Relaxed structures from a DFT study of Be on Ge's site in GeO2 (P3121)

They can include metastable forms and reference structures, such as a clean host or a free molecule. Learned potentials proposed many of the starting structures, and made any amorphous part.

A periodic cell (BeGe53O108, charge -2), relaxed in r2SCAN with forces of up to 0.11 eV/Å left:
162
Lattice="7.4813 -4.3193 -11.3487 0 8.6387 -11.3487 7.4813 4.3193 11.3487" pbc="T T T"
O 8.081 2.637 -17.546
Ge 6.426 2.394 -17.05
O 5.749 3.943 -16.533
O 6.199 1.335 -15.642
O 3.673 5.629 -15.634
O 8.678 5.66 -15.596
Ge 7.225 0 -15.131
Ge 4.733 4.312 -15.139
Ge 9.705 4.315 -15.13
O 8.666 2.985 -14.629
O 6.146 7.305 -14.619
O 11.154 7.33 -14.629
O 8.236 0.363 -13.732
O 5.706 4.69 -13.718
O 10.702 4.69 -13.718
Ge 8.869 1.921 -13.232
Ge 6.27 6.273 -13.18
Ge 11.333 6.259 -13.234
O 5.548 1.686 -12.744
O 7.961 6.019 -12.725
O 3.052 6.061 -12.707
O 8.048 2.606 -11.828
O 10.487 6.943 -11.843
O 5.471 6.981 -11.792
Ge 6.375 2.365 -11.332
Ge 8.816 6.702 -11.346
Ge 13.844 6.723 -11.347
Ge 3.756 6.879 -11.259
O 8.238 -0.436 -10.87
O 5.752 3.936 -10.858
O 10.718 3.95 -10.853
O 13.158 8.278 -10.883
O 8.208 8.276 -10.85
O 3.115 8.379 -10.783
O 3.654 5.645 -9.965
O 13.625 5.648 -9.965
O 6.199 1.291 -9.946
O 11.183 1.341 -9.922
O 8.662 5.643 -9.939
O 8.703 -3.05 -9.82
Ge 7.246 -0.058 -9.48
Ge 4.707 4.348 -9.489
Ge 9.71 4.318 -9.451
Be 2.172 8.639 -9.456
Ge 7.182 8.639 -9.457
Ge 12.189 8.639 -9.457
O 1.223 7.372 -9.091
O 3.7 2.981 -8.992
O 8.672 2.985 -8.961
O 6.171 7.292 -8.97
O 11.145 7.307 -8.965
O 6.143 -1.328 -8.949
O 5.73 4.673 -8.075
O 3.119 8.9 -8.134
O 8.211 9.002 -8.067
O 8.216 0.35 -8.05
O 10.718 4.689 -8.048
O 13.16 8.999 -8.033
Ge 1.417 6.398 -7.71
Ge 6.363 -2.403 -7.567
Ge 3.881 1.94 -7.582
Ge 8.852 1.912 -7.568
Ge 6.337 6.241 -7.563
Ge 11.356 6.258 -7.559
O 5.546 1.689 -7.074
O 10.529 1.697 -7.074
O 3.028 5.965 -7.068
O 8.016 6.006 -7.071
O 13.023 6.017 -7.07
O 8.001 -2.649 -7.023
O 5.518 -1.702 -6.173
O 10.534 -1.742 -6.206
O 3.065 2.616 -6.167
O 8.038 2.615 -6.164
O 13.029 2.632 -6.17
O 5.532 6.922 -6.151
O 10.516 6.944 -6.164
Ge 3.852 -1.939 -5.68
Ge 8.88 -1.946 -5.674
Ge 1.388 2.399 -5.682
Ge 6.365 2.376 -5.669
Ge 11.359 2.385 -5.677
Ge 3.836 6.7 -5.704
Ge 8.841 6.708 -5.679
O 3.219 -0.37 -5.199
O 8.238 -0.379 -5.163
O 5.738 3.944 -5.177
O 0.753 3.956 -5.183
O 10.721 3.952 -5.185
O 3.251 8.271 -5.165
O 8.214 8.277 -5.195
O 1.185 1.336 -4.284
O 6.183 1.316 -4.271
O 11.172 1.343 -4.265
O 8.669 5.649 -4.273
O 3.688 5.658 -4.272
O 6.146 9.974 -4.294
Ge 2.224 0.005 -3.785
Ge 7.209 -0.028 -3.774
Ge 12.214 0.008 -3.775
Ge 4.714 4.319 -3.783
Ge 9.712 4.32 -3.783
Ge 7.209 8.668 -3.792
O 3.687 2.982 -3.292
O 8.668 2.992 -3.292
O 13.68 2.985 -3.271
O 6.182 7.325 -3.294
O 11.172 7.297 -3.3
O 8.677 11.619 -3.318
O 3.253 0.367 -2.403
O 8.216 0.362 -2.373
O 13.232 0.376 -2.383
O 5.74 4.695 -2.39
O 10.723 4.686 -2.383
O 8.239 9.019 -2.404
Ge 3.835 1.938 -1.861
Ge 8.841 1.932 -1.887
Ge 13.908 1.925 -1.864
Ge 6.365 6.264 -1.897
Ge 11.359 6.254 -1.889
Ge 8.88 10.585 -1.892
O 0.599 1.68 -1.366
O 5.531 1.717 -1.414
O 10.516 1.694 -1.401
O 3.065 6.023 -1.398
O 8.038 6.023 -1.401
O 5.517 10.34 -1.392
O 8.016 2.633 -0.494
O 13.023 2.621 -0.494
O 3.027 2.673 -0.496
O 10.529 6.941 -0.491
O 5.547 6.95 -0.491
O 8.001 11.287 -0.542
Ge 6.337 2.398 -0.003
Ge 11.355 2.381 -0.006
Ge 3.881 6.7 0.016
Ge 8.852 6.727 0.002
Ge 1.416 2.24 0.146
O 10.716 3.95 0.481
O 5.728 3.967 0.508
O 8.214 8.289 0.482
O 6.171 1.349 1.405
O 11.145 1.333 1.4
O 8.672 5.655 1.396
Ge 4.707 4.293 1.923
Ge 9.71 4.322 1.885
Ge 7.246 8.697 1.914
O 3.654 2.996 2.4
O 8.662 2.997 2.374
O 6.199 7.349 2.381
O 5.754 4.704 3.29
O 10.72 4.69 3.286
O 8.24 9.075 3.302
Ge 3.757 1.762 3.692
Ge 8.817 1.937 3.781
Ge 6.375 6.275 3.766
O 5.471 1.659 4.227
O 10.487 1.695 4.278
O 8.048 6.032 4.263
O 7.961 2.619 5.16
Ge 6.271 2.367 5.615
O 5.704 3.949 6.151

A periodic cell (BeGe53O108, atomic moments summing to 1.7 μB), relaxed in r2SCAN:
162
Lattice="7.4813 -4.3193 -11.3487 0 8.6387 -11.3487 7.4813 4.3193 11.3487" pbc="T T T"
O 8.029 2.69 -17.579
Ge 6.378 2.396 -17.039
O 5.741 3.956 -16.524
O 6.211 1.339 -15.633
O 3.679 5.649 -15.608
O 8.678 5.641 -15.617
Ge 7.236 -0.001 -15.131
Ge 4.724 4.315 -15.127
Ge 9.719 4.304 -15.149
O 8.684 2.969 -14.658
O 11.16 7.309 -14.656
O 6.17 7.31 -14.625
O 8.242 0.353 -13.725
O 5.702 4.695 -13.706
O 10.732 4.674 -13.75
Ge 11.344 6.249 -13.255
Ge 8.875 1.922 -13.246
Ge 6.332 6.262 -13.212
O 5.55 1.689 -12.752
O 8.009 6.007 -12.739
O 3.044 6.123 -12.687
O 10.516 6.938 -11.856
O 8.052 2.606 -11.841
O 5.534 6.966 -11.8
Ge 13.826 6.73 -11.356
Ge 6.38 2.369 -11.349
Ge 8.848 6.7 -11.35
Ge 3.868 6.76 -11.256
O 10.715 3.965 -10.872
O 8.227 8.272 -10.859
O 13.18 8.293 -10.869
O 8.255 -0.431 -10.823
O 5.757 3.936 -10.848
O 3.262 8.317 -10.647
O 6.194 1.296 -9.959
O 13.653 5.674 -9.952
O 8.79 -3.062 -9.864
O 11.187 1.363 -9.943
O 3.68 5.616 -9.927
O 8.667 5.646 -9.943
Ge 4.739 4.296 -9.451
Ge 9.711 4.315 -9.46
Be 2.21 8.639 -9.458
Ge 7.217 8.638 -9.459
Ge 12.176 8.638 -9.457
Ge 7.227 -0.032 -9.447
O 6.176 -1.358 -8.964
O 3.703 2.959 -8.97
O 8.677 2.976 -8.973
O 6.177 7.306 -8.967
O 11.146 7.296 -8.975
O 1.293 7.397 -9.047
O 3.268 8.961 -8.273
O 5.75 4.673 -8.053
O 10.721 4.675 -8.056
O 8.23 9.004 -8.059
O 8.231 0.352 -8.044
O 13.182 8.982 -8.047
Ge 6.346 -2.413 -7.558
Ge 3.885 1.915 -7.559
Ge 8.867 1.922 -7.568
Ge 6.373 6.245 -7.568
Ge 11.349 6.245 -7.567
Ge 1.4 6.339 -7.631
O 8.014 -2.665 -7.068
O 5.559 1.677 -7.074
O 10.541 1.687 -7.076
O 3.044 6.014 -7.083
O 8.047 6.017 -7.075
O 13.021 6.008 -7.075
O 10.527 -1.807 -6.228
O 5.534 -1.702 -6.16
O 3.07 2.618 -6.158
O 8.051 2.618 -6.166
O 13.032 2.628 -6.162
O 5.553 6.933 -6.164
O 10.536 6.945 -6.164
Ge 8.859 -1.966 -5.69
Ge 3.862 -1.932 -5.661
Ge 1.394 2.396 -5.668
Ge 6.38 2.374 -5.673
Ge 11.357 2.39 -5.677
Ge 3.876 6.693 -5.687
Ge 8.864 6.71 -5.671
O 3.247 -0.357 -5.168
O 8.252 -0.393 -5.185
O 5.747 3.942 -5.185
O 0.756 3.963 -5.193
O 10.723 3.956 -5.187
O 3.229 8.264 -5.221
O 8.242 8.282 -5.183
O 6.199 1.312 -4.276
O 11.171 1.341 -4.269
O 1.205 1.351 -4.255
O 3.694 5.647 -4.275
O 8.673 5.651 -4.27
O 6.17 9.966 -4.292
Ge 2.238 0.013 -3.766
Ge 7.235 -0.023 -3.786
Ge 12.206 0.002 -3.788
Ge 4.739 4.319 -3.785
Ge 9.714 4.319 -3.783
Ge 7.234 8.659 -3.783
O 3.695 2.99 -3.295
O 8.672 2.987 -3.296
O 13.693 2.978 -3.279
O 6.197 7.326 -3.291
O 11.168 7.299 -3.295
O 8.676 11.638 -3.295
O 8.245 0.354 -2.387
O 13.226 0.359 -2.392
O 5.748 4.695 -2.386
O 10.725 4.68 -2.381
O 8.253 9.03 -2.385
O 3.233 0.372 -2.347
Ge 3.878 1.945 -1.883
Ge 8.864 1.926 -1.897
Ge 13.859 1.92 -1.873
Ge 11.357 6.247 -1.888
Ge 6.379 6.262 -1.895
Ge 8.858 10.603 -1.876
O 5.554 1.703 -1.404
O 10.536 1.691 -1.403
O 3.069 6.02 -1.409
O 8.049 6.015 -1.401
O 5.535 10.34 -1.407
O 0.546 1.623 -1.329
O 3.046 2.629 -0.489
O 8.047 2.619 -0.492
O 13.02 2.628 -0.491
O 10.539 6.949 -0.489
O 5.558 6.959 -0.493
O 8.014 11.297 -0.495
Ge 6.373 2.392 0
Ge 11.347 2.392 0
Ge 3.884 6.723 -0.009
Ge 8.865 6.714 0.001
Ge 1.403 2.308 0.061
O 5.747 3.964 0.482
O 10.718 3.961 0.488
O 8.224 8.284 0.473
O 6.178 1.333 1.399
O 11.147 1.343 1.41
O 8.677 5.663 1.408
Ge 4.741 4.343 1.883
Ge 9.711 4.324 1.893
Ge 7.227 8.67 1.879
O 3.679 3.026 2.361
O 8.665 2.993 2.377
O 6.194 7.344 2.395
O 8.26 9.075 3.249
O 5.761 4.701 3.278
O 10.719 4.672 3.302
Ge 3.869 1.88 3.688
Ge 8.848 1.937 3.782
Ge 6.381 6.268 3.783
O 5.535 1.674 4.231
O 10.516 1.698 4.289
O 8.054 6.031 4.275
O 8.011 2.63 5.173
Ge 6.333 2.377 5.644
O 5.7 3.942 6.138

A periodic cell (BeGe53O108, charge +2, atomic moments summing to 1.7 μB), relaxed in r2SCAN with forces of up to 0.19 eV/Å left:
162
Lattice="7.4813 -4.3193 -11.3487 0 8.6387 -11.3487 7.4813 4.3193 11.3487" pbc="T T T"
O 7.961 2.475 -17.468
Ge 6.256 2.412 -16.97
O 5.72 3.999 -16.514
O 8.609 5.58 -15.678
O 3.686 5.741 -15.645
O 6.248 1.351 -15.527
Ge 9.696 4.303 -15.178
Ge 7.247 -0.008 -15.142
Ge 4.688 4.4 -15.118
O 8.73 2.865 -14.712
O 6.183 7.318 -14.692
O 11.15 7.23 -14.644
O 8.351 0.279 -13.666
O 10.652 4.624 -13.732
O 5.729 4.719 -13.737
Ge 6.379 6.291 -13.266
Ge 8.923 2.038 -13.188
Ge 11.327 6.181 -13.229
O 5.551 1.717 -12.778
O 8.054 6.029 -12.788
O 3.058 6.106 -12.781
Ge 8.803 -1.049 -12.27
O 7.997 2.683 -11.867
O 5.581 6.982 -11.861
O 10.537 6.903 -11.831
Ge 6.315 2.439 -11.36
Ge 8.85 6.706 -11.363
Ge 3.889 6.824 -11.39
Ge 13.804 6.649 -11.334
O 8.317 -0.143 -10.889
O 10.734 3.916 -10.874
O 5.737 4.018 -10.89
O 13.192 8.233 -10.856
O 8.262 8.285 -10.866
O 3.284 8.36 -10.865
O 6.141 1.349 -9.977
O 8.658 5.628 -9.974
O 3.68 5.752 -9.981
O 11.171 1.29 -9.889
O 13.691 5.647 -9.869
Ge 7.227 0.051 -9.497
Ge 9.71 4.311 -9.483
Ge 4.7 4.408 -9.513
Ge 7.252 8.647 -9.463
Ge 12.18 8.643 -9.464
Be 3.056 8.685 -9.473
O 1.069 8.711 -9.373
O 6.293 -1.384 -9.104
O 3.687 3.041 -9.045
O 8.694 2.955 -9.008
O 6.209 7.31 -9.001
O 11.162 7.3 -8.964
O 0.611 7.631 -9.022
O 8.233 0.363 -8.09
O 5.702 4.707 -8.086
O 10.714 4.666 -8.074
O 3.355 8.931 -8.073
O 8.26 9.005 -8.057
O 13.186 9.043 -8.063
Ge 3.927 1.983 -7.661
Ge 6.351 -2.339 -7.606
Ge 8.902 1.918 -7.594
Ge 11.312 6.236 -7.566
Ge 6.384 6.253 -7.602
O 8.018 -2.602 -7.115
O 5.572 1.737 -7.109
O 10.565 1.667 -7.076
O 8.039 5.999 -7.077
O 12.964 5.954 -6.99
O 2.988 5.747 -6.831
Ge 1.304 5.358 -6.663
O 3.036 2.719 -6.296
O 5.524 -1.572 -6.246
O 8.092 2.619 -6.192
O 10.517 6.947 -6.163
O 5.53 6.968 -6.225
O 10.554 -1.78 -6.139
O 13.037 2.608 -6.147
Ge 8.861 -1.958 -5.704
Ge 3.866 -1.855 -5.715
Ge 1.448 2.27 -5.747
Ge 6.416 2.414 -5.709
Ge 11.352 2.369 -5.66
Ge 8.843 6.711 -5.673
Ge 3.922 6.681 -5.624
O 0.866 4.026 -5.275
O 8.273 -0.379 -5.201
O 3.182 -0.303 -5.21
O 10.748 3.947 -5.175
O 5.82 4.004 -5.236
O 3.216 8.236 -5.223
O 8.21 8.276 -5.189
O 6.213 1.352 -4.311
O 8.669 5.653 -4.271
O 11.18 1.315 -4.249
O 1.265 1.451 -4.217
O 3.789 5.683 -4.169
O 6.189 9.97 -4.235
Ge 12.167 -0.072 -3.803
Ge 2.228 0.008 -3.759
Ge 7.239 0.005 -3.821
Ge 4.856 4.329 -3.8
Ge 9.713 4.323 -3.789
Ge 7.234 8.635 -3.762
O 13.753 2.94 -3.4
O 3.81 2.955 -3.439
O 8.672 2.993 -3.309
O 6.208 7.288 -3.272
O 11.175 7.336 -3.326
O 8.61 11.702 -3.249
O 13.188 0.311 -2.392
O 3.237 0.401 -2.372
O 8.221 0.363 -2.399
O 5.807 4.644 -2.353
O 10.748 4.702 -2.405
O 8.272 9.017 -2.386
Ge 3.943 1.959 -1.985
Ge 8.845 1.931 -1.909
Ge 13.744 1.894 -1.943
Ge 6.416 6.231 -1.871
Ge 11.35 6.279 -1.917
Ge 8.848 10.598 -1.873
O 5.541 1.669 -1.361
O 10.517 1.691 -1.414
O 0.481 1.83 -1.429
O 8.09 6.021 -1.39
O 5.508 10.227 -1.364
O 3.038 5.925 -1.298
O 3.008 2.893 -0.775
O 12.962 2.707 -0.602
O 8.041 2.643 -0.505
O 5.571 6.907 -0.474
O 10.561 6.982 -0.502
O 7.996 11.224 -0.461
Ge 6.384 2.394 0.016
Ge 11.315 2.414 -0.02
Ge 8.899 6.724 0.015
Ge 3.923 6.661 0.07
O 5.701 3.941 0.498
O 10.708 3.981 0.485
O 8.216 8.274 0.507
O 6.205 1.342 1.418
O 11.178 1.36 1.387
O 8.692 5.689 1.429
Ge 4.703 4.242 1.926
Ge 9.71 4.333 1.899
Ge 7.193 8.575 1.903
O 3.68 2.902 2.403
O 8.659 3.016 2.396
O 6.128 7.266 2.395
O 5.73 4.614 3.316
O 10.747 4.724 3.281
O 8.277 8.798 3.296
Ge 3.916 1.839 3.817
Ge 8.857 1.942 3.788
Ge 6.313 6.192 3.787
O 10.546 1.739 4.244
O 5.607 1.691 4.286
O 7.997 5.943 4.286
O 8.075 2.625 5.22
Ge 6.4 2.371 5.698
O 5.746 3.938 6.175

A periodic cell (BeGe53O108, charge +4), relaxed in r2SCAN with forces of up to 0.28 eV/Å left:
162
Lattice="7.4813 -4.3193 -11.3487 0 8.6387 -11.3487 7.4813 4.3193 11.3487" pbc="T T T"
O 7.933 2.468 -17.489
Ge 6.227 2.405 -16.998
O 5.687 3.988 -16.527
O 8.573 5.624 -15.627
O 3.676 5.715 -15.614
O 6.208 1.351 -15.548
Ge 7.199 -0.002 -15.132
Ge 9.668 4.342 -15.142
Ge 4.669 4.357 -15.117
O 8.681 2.923 -14.679
O 6.167 7.32 -14.683
O 11.159 7.241 -14.647
O 8.313 0.295 -13.654
O 10.706 4.64 -13.748
O 5.728 4.685 -13.741
Ge 6.451 6.234 -13.328
Ge 8.884 2.046 -13.185
Ge 11.386 6.196 -13.24
O 5.516 1.671 -12.785
O 8.115 5.988 -12.822
O 3.032 6.111 -12.849
Ge 8.757 -1.029 -12.251
O 5.644 6.858 -11.862
O 7.966 2.649 -11.84
O 10.58 6.909 -11.838
Ge 3.976 6.535 -11.461
Ge 6.285 2.37 -11.361
Ge 8.909 6.654 -11.392
Ge 11.365 2.427 -11.316
Ge 13.842 6.701 -11.313
O 5.697 3.951 -10.878
O 10.658 3.977 -10.887
O 8.268 8.239 -10.901
O 13.209 8.279 -10.861
O 8.33 -0.162 -10.829
O 3.74 8.228 -10.688
O 6.101 1.302 -9.968
O 3.636 5.608 -10.014
O 8.616 5.657 -9.966
O 11.145 1.391 -9.906
O 13.759 5.724 -9.835
O 2.425 8.119 -9.821
Ge 7.205 0.028 -9.464
Ge 4.662 4.269 -9.491
Ge 9.647 4.309 -9.466
Be 4.853 8.638 -9.46
Ge 7.402 8.637 -9.458
Ge 12.191 8.636 -9.458
O 2.437 9.207 -9.151
O 6.272 -1.408 -9.075
O 3.656 2.93 -9.003
O 8.625 2.963 -8.987
O 11.153 7.293 -8.988
O 6.028 7.546 -8.922
O 3.727 9.054 -8.25
O 8.203 0.362 -8.057
O 10.644 4.67 -8.058
O 5.648 4.757 -8.109
O 13.211 8.992 -8.056
O 8.272 9.032 -8.017
Ge 6.359 -2.387 -7.599
Ge 3.883 1.888 -7.598
Ge 8.86 1.926 -7.573
Ge 11.283 6.235 -7.582
Ge 6.251 6.298 -7.57
O 7.94 6.144 -7.168
O 8.044 -2.614 -7.117
O 5.551 1.712 -7.092
O 10.532 1.675 -7.074
O 12.931 5.942 -7.009
O 2.967 5.723 -6.779
Ge 1.273 5.343 -6.66
O 5.565 -1.638 -6.206
O 8.054 2.63 -6.167
O 3.019 2.661 -6.245
O 10.46 6.948 -6.195
O 5.413 7.048 -6.227
O 10.515 -1.8 -6.067
O 13 2.64 -6.127
Ge 3.903 -1.88 -5.673
Ge 8.79 -1.943 -5.673
Ge 1.405 2.266 -5.725
Ge 6.378 2.415 -5.694
Ge 11.312 2.388 -5.655
Ge 8.791 6.712 -5.705
Ge 3.84 6.679 -5.551
O 0.834 4.017 -5.256
O 3.222 -0.326 -5.166
O 8.237 -0.35 -5.194
O 10.67 3.945 -5.165
O 5.769 4.014 -5.239
O 3.116 8.244 -5.237
O 8.162 8.273 -5.199
O 11.141 1.32 -4.253
O 6.166 1.37 -4.282
O 8.579 5.622 -4.334
O 1.199 1.392 -4.23
O 6.165 9.955 -4.232
O 3.763 5.695 -4.096
Ge 2.187 -0.027 -3.768
Ge 7.205 0.03 -3.811
Ge 12.153 -0.041 -3.797
Ge 4.825 4.318 -3.784
Ge 9.631 4.318 -3.784
Ge 7.202 8.606 -3.758
O 3.771 2.934 -3.472
O 13.681 2.973 -3.36
O 6.163 7.265 -3.284
O 11.138 7.317 -3.309
O 8.573 11.649 -3.288
O 8.58 3.015 -3.233
O 13.176 0.327 -2.391
O 8.168 0.362 -2.371
O 10.668 4.691 -2.401
O 8.236 8.983 -2.376
O 3.116 0.39 -2.326
O 5.769 4.621 -2.327
Ge 3.843 1.955 -2.014
Ge 8.794 1.924 -1.863
Ge 13.709 1.912 -1.917
Ge 6.377 6.222 -1.872
Ge 11.309 6.247 -1.91
Ge 8.79 10.575 -1.895
O 10.461 1.687 -1.371
O 0.452 1.85 -1.425
O 8.053 6.009 -1.396
O 5.565 10.269 -1.356
O 5.415 1.585 -1.337
O 3.016 5.968 -1.315
O 2.969 2.911 -0.786
O 12.933 2.687 -0.55
O 5.55 6.929 -0.475
O 10.533 6.958 -0.487
O 7.943 2.491 -0.399
O 8.045 11.245 -0.449
Ge 6.253 2.339 0.003
Ge 11.284 2.398 0.017
Ge 8.86 6.709 0.011
O 5.649 3.879 0.542
O 10.643 3.963 0.49
O 8.208 8.274 0.498
O 6.031 1.092 1.355
O 11.151 1.339 1.422
O 8.629 5.671 1.425
Ge 9.651 4.323 1.901
Ge 4.668 4.368 1.925
Ge 7.204 8.604 1.902
O 8.618 2.978 2.401
O 6.102 7.328 2.403
O 3.635 3.036 2.451
O 5.705 4.68 3.312
O 10.668 4.654 3.318
O 8.321 8.785 3.277
Ge 8.909 1.979 3.826
Ge 6.289 6.261 3.798
Ge 3.975 2.099 3.892
O 10.578 1.724 4.274
O 5.64 1.768 4.295
O 7.969 5.979 4.279
O 8.111 2.643 5.253
Ge 6.447 2.398 5.758
O 5.722 3.947 6.169

A periodic cell (BeGe53O108, charge +1, atomic moments summing to 0.8 μB), relaxed in r2SCAN:
162
Lattice="7.4813 -4.3193 -11.3487 0 8.6387 -11.3487 7.4813 4.3193 11.3487" pbc="T T T"
O 7.967 2.491 -17.484
Ge 6.268 2.435 -16.976
O 5.728 4.015 -16.503
O 8.674 5.62 -15.609
O 3.679 5.73 -15.648
O 6.286 1.387 -15.52
Ge 7.273 0.022 -15.128
Ge 4.689 4.403 -15.106
Ge 9.786 4.368 -15.095
O 8.792 2.935 -14.655
O 11.216 7.227 -14.563
O 6.168 7.313 -14.645
O 8.381 0.307 -13.65
O 5.713 4.715 -13.714
O 10.765 4.666 -13.661
Ge 8.963 2.056 -13.163
Ge 6.328 6.291 -13.204
Ge 11.46 6.219 -13.115
O 5.566 1.708 -12.769
O 3.087 6.1 -12.78
O 8.007 5.998 -12.749
Ge 8.83 -1.037 -12.252
O 8.02 2.664 -11.837
O 10.524 6.925 -11.799
O 5.526 6.989 -11.811
Ge 8.845 6.689 -11.358
Ge 6.335 2.418 -11.347
Ge 3.817 6.849 -11.329
O 5.767 3.999 -10.872
O 8.22 8.26 -10.872
O 13.09 8.292 -10.896
O 8.375 -0.156 -10.844
O 10.74 3.898 -10.847
O 3.214 8.349 -10.767
O 6.156 1.31 -9.979
O 8.664 5.618 -9.958
O 3.632 5.675 -9.99
O 11.191 1.281 -9.856
O 13.647 5.573 -9.857
O 0.874 8.721 -9.674
Ge 7.243 0.019 -9.481
Ge 9.712 4.301 -9.464
Ge 4.693 4.379 -9.517
O 0.429 7.471 -9.499
Be 2.502 8.621 -9.46
Ge 7.216 8.612 -9.465
Ge 12.163 8.661 -9.448
O 6.306 -1.411 -9.089
O 3.731 2.965 -9.068
O 8.69 2.949 -8.983
O 6.185 7.273 -8.987
O 11.153 7.304 -8.951
O 8.217 0.354 -8.058
O 5.666 4.682 -8.068
O 10.716 4.662 -8.056
O 3.105 8.888 -8.101
O 8.246 8.972 -8.076
O 13.131 9.028 -8.015
Ge 3.932 1.946 -7.652
Ge 6.361 -2.377 -7.595
Ge 8.895 1.907 -7.573
Ge 6.359 6.224 -7.586
Ge 11.316 6.237 -7.562
O 8.006 -2.642 -7.062
O 5.57 1.699 -7.073
O 10.558 1.652 -7.059
O 8.019 5.959 -7.071
O 5.495 10.212 -7.082
O 12.962 5.948 -6.969
O 2.999 5.739 -6.789
Ge 1.306 5.386 -6.703
O 5.51 -1.592 -6.253
O 3.031 2.708 -6.309
O 10.541 -1.787 -6.173
O 8.088 2.611 -6.171
O 5.528 6.948 -6.201
O 10.505 6.931 -6.159
O 13.04 2.577 -6.148
Ge 8.869 -1.967 -5.681
Ge 3.855 -1.868 -5.724
Ge 1.436 2.288 -5.748
Ge 6.416 2.391 -5.683
Ge 8.83 6.685 -5.679
Ge 11.358 2.347 -5.648
Ge 3.917 6.694 -5.588
O 0.866 4.038 -5.273
O 8.252 -0.392 -5.182
O 3.197 -0.302 -5.224
O 10.757 3.928 -5.165
O 5.817 3.991 -5.232
O 8.175 8.246 -5.217
O 3.261 8.261 -5.166
O 6.221 1.346 -4.273
O 8.677 5.638 -4.264
O 11.191 1.3 -4.233
O 1.264 1.45 -4.226
O 6.165 9.944 -4.244
O 3.802 5.691 -4.131
Ge 12.195 -0.083 -3.796
Ge 2.232 0.008 -3.778
Ge 7.234 -0.017 -3.79
Ge 4.859 4.322 -3.791
Ge 9.724 4.312 -3.78
Ge 7.231 8.625 -3.773
O 3.821 2.937 -3.448
O 13.739 3.004 -3.368
O 8.684 2.984 -3.291
O 11.192 7.322 -3.327
O 8.659 11.649 -3.331
O 6.21 7.284 -3.25
O 13.263 0.343 -2.438
O 3.226 0.398 -2.378
O 8.232 0.351 -2.381
O 5.835 4.633 -2.358
O 10.765 4.696 -2.402
O 8.324 8.986 -2.437
Ge 3.946 1.946 -1.986
Ge 8.852 1.919 -1.892
Ge 13.758 1.925 -1.934
Ge 6.43 6.22 -1.86
Ge 11.365 6.275 -1.913
Ge 8.888 10.575 -1.927
O 5.547 1.653 -1.366
O 10.527 1.688 -1.4
O 0.498 1.864 -1.438
O 8.103 6 -1.375
O 3.071 5.927 -1.27
O 5.617 10.333 -1.208
O 3.037 2.915 -0.79
O 12.968 2.702 -0.576
O 8.063 11.282 -0.563
O 8.036 2.63 -0.495
O 10.571 6.974 -0.5
O 5.599 6.885 -0.448
Ge 6.376 2.373 0.024
Ge 11.318 2.406 0
Ge 8.911 6.715 0.024
Ge 3.954 6.653 0.107
Ge 6.493 11.095 0.201
O 5.684 3.916 0.503
O 10.698 3.978 0.481
O 8.229 8.263 0.516
O 6.201 1.334 1.432
O 11.15 1.387 1.428
O 8.705 5.684 1.444
Ge 4.687 4.196 1.941
Ge 9.709 4.315 1.906
Ge 7.2 8.553 1.914
O 3.641 2.874 2.385
O 8.645 3.006 2.391
O 6.154 7.219 2.396
O 5.731 4.569 3.323
O 10.749 4.688 3.291
O 8.299 8.727 3.317
Ge 3.8 1.732 3.756
Ge 8.819 1.916 3.775
Ge 6.317 6.149 3.791
O 10.497 1.717 4.264
O 7.995 5.903 4.306
O 7.976 2.586 5.17
Ge 6.301 2.305 5.645
O 5.7 3.892 6.137
